Computed values

Compound & Symmetry & experiment & Method & Remark & Theoretical bandgap energy [eV] \\
\hline
tetragonal cerium silicide (Ce$_3$Si$_2$) & P4/mbm & - & r2SCAN & - & 0.0 \\
LuCu3Fe4O12 & Im-3 & - & HSE06 & - & 2.0 \\
C5H3N3OS & C2/c & - & r²SCAN+rVV10 & - & 2.6 \\
CsK2AgO2 & I4/mmm & - & HSE06 & - & 2.8 \\
monoclinic barium silver indium phosphide (BaAgInP$_2$) & C2/m & - & HSE06 & - & 0.7 \\
KPO3NH3 & P21/c & - & HSE06 & - & 6.5 \\
trigonal Zr$_2$CI$_2$ & P$\bar{3}$m1 & - & HSE06 & - & 0.0 \\
monoclinic lanthanum cobalt fluoride (LaCoF$_7$) & P2$_1$/c & - & HSE06 & - & 3.7 \\
triclinic C$_{30}$H$_{30}$N$_2$O$_{16}$Tm$_2$ & P$\bar{1}$ & - & HSE06 & 4f levels left out & 4.4 \\
tetragonal rhodium tin phosphide (Rh$_5$SnP) & P4/mmm & - & HSE06 & - & 0.0 \\
monoclinic Li$_6$B$_4$O$_9$ & P2$_1$/c & - & HSE06 & - & 6.9 \\
orthorhombic intermetallic MgTi$_5$In$_2$ & Amm2 & - & r2SCAN & - & 0.0 \\
orthorhombic yttrium ruthenium iridium germanide (Y$_2$RuIrGe$_2$) & Pmc2$_1$ & - & r2SCAN & - & 0.0 \\
triclinic strontium selenide (Sr$_5$Se$_7$) & P$\bar{1}$ & - & HSE06 & - & 2.5 \\
orthorhombic Ba$_5$B$_3$O$_9$Cl & C222$_1$ & - & r2SCAN & - & 4.3 \\
Ge3Si13 & P1 & - & HSE06 & - & 1.1 \\
orthorhombic Ni$_2$LaGeN & Cmcm & - & HSE06 & - & 0.0 \\
tetragonal gadolinium molybdenum oxide (Gd$_2$MoO$_6$) & I$\bar{4}$2m & Gd2MoO6 (C2/c): band gap = 3.28 eV (powder, absorption edge from reflection spectrum) & HSE06 & - & 4.9 \\
LiEu4B3N6 & Im-3m & - & HSE06 & - & 0.8 \\
cubic intermetallic MgRhIrSn & F$\bar{4}$3m & - & HSE06 & - & 0.0 \\
rhombohedral intermetallic Ba$_2$LaMg$_9$ & R$\bar{3}$m & - & r2SCAN & - & 0.0 \\
orthorhombic barium silver neptunium sulfide (Ba$_2$AgNpS$_5$) & Cmc2$_1$ & - & HSE06 & - & 0.9 \\
triclinic C$_{32}$H$_{30}$Cl$_4$N$_4$O$_4$ & P$\bar{1}$ & - & HSE06 & - & 4.7 \\
rhombohedral intermetallic CrMnNi$_4$Sn$_2$ & R$\bar{3}$m & - & r2SCAN & - & 0.0 \\